DFT results

hybrid DFT (HSE06) gives orthorhombic Pt₂Fe₅Pd in Imm2, no. 44 a theoretical bandgap of 0.00 eV.
r2SCAN+rVV10 predicts that tetragonal Rb₅CuO₂Te in P4/mmm, no. 123 (fixed Cs₅CuO₂Te cell) has a theoretical bandgap of 0.78 eV.
DFT (PBEsol) predicts that monoclinic V₂CrRh₅ in Cm, no. 8 has a theoretical bandgap of 0.00 eV.
DFT (r2SCAN) predicts that orthorhombic Ti₃W in Immm, no. 71 has a theoretical bandgap of 0.00 eV.
DFT (PBEsol) predicts that monoclinic Sc₈C₂N₂Se₃S in C2/m, no. 12 has a theoretical bandgap of 0.00 eV.
hybrid DFT (HSE06) gives Ta5WMn4 in P4/mmm (at 6 GPa) a theoretical bandgap of 0.00 eV.
hybrid DFT (HSE06) gives rhombohedral cesium hexafluorobromate(V) (CsBrF₆) in R-3m, no. 166 a theoretical bandgap of 5.26 eV.
hybrid DFT (HSE06) predicts that rhombohedral CsBrF₂ in R-3m, no. 166 (fixed RbBrF₂ cell) has a theoretical bandgap of 4.70 eV.
hybrid DFT (HSE06) gives tetragonal VSn₂O₆ in P4₂/mnm, no. 136 (remark: not the ground state) a theoretical bandgap of 2.99 eV.
N12 predicts that rhombohedral V₃Al₂C₂N₃ in R3m, no. 160 has a theoretical bandgap of 0.00 eV.
HSE06@PBE predicts that orthorhombic InGaSSe in Pmn2₁, no. 31 (under biaxial strain of +2% in the (001) plane, other dimensions fixed) has a theoretical bandgap of 2.15 eV.
rev-vdW-DF2 gives rhombohedral BiZnPTe in R-3m, no. 166 (under biaxial strain of +1% in the (0001) plane, other dimensions fixed) a theoretical bandgap of 0.36 eV.
DFT (PBEsol) predicts that orthorhombic SrCu₂O₃ in Pmmn, no. 59 ((010)-plane biaxial strain: +0.8%) has a theoretical bandgap of 0.00 eV.
BEEF-vdW gives triclinic C₅H₁₀N₂NiO₈ in P-1, no. 2 a theoretical bandgap of 2.10 eV.
DFT (PBEsol) predicts that cubic NaZnPbSb in F-43m, no. 216 (fixed NaHgPbSb cell) has a theoretical bandgap of 0.00 eV.
hybrid DFT (HSE06) predicts that hexagonal Mo₃InO₉ in P6mm, no. 183 has a theoretical bandgap of 0.00 eV.
hybrid DFT (HSE06) gives hexagonal RuGe in P6₃/mmc, no. 194 (optimized from the NiAs prototype) a theoretical bandgap of 0.00 eV. As measured, RuGe (B20 cubic, P213) has a band gap of 0.15 eV (ceramic, electrical resistivity).
vdW-DF-cx gives trigonal Ni₂Au₃CuSn₆ in P-31m, no. 162 (P-31m ordering, 67% unlike pairs) a theoretical bandgap of 0.00 eV.
PBEsol0 predicts that cubic Sr₂UNiO₆ in Fm-3m, no. 225 has a theoretical bandgap of 3.74 eV.
hybrid DFT (HSE06) predicts that rhombohedral In₄GaP₄Bi in R3m, no. 160 has a theoretical bandgap of 0.00 eV.
HSE03 predicts that tetragonal Nb₄W₅ in I4/mmm, no. 139 (under uniaxial strain of +2.4% in the [110] direction) has a theoretical bandgap of 0.00 eV.
HSE03+SOC gives Y2Ag2MgGa2 in P-1 (C2/m order) a theoretical bandgap of 0.00 eV.
HSE12 gives rhombohedral SrCaS₂O₈ in R-3, no. 148 (under uniaxial strain of -1.6% in the [0001] direction) a theoretical bandgap of 8.66 eV.
SG4 gives orthorhombic Zr₂TaVGe₂ in Immm, no. 71 a theoretical bandgap of 0.00 eV.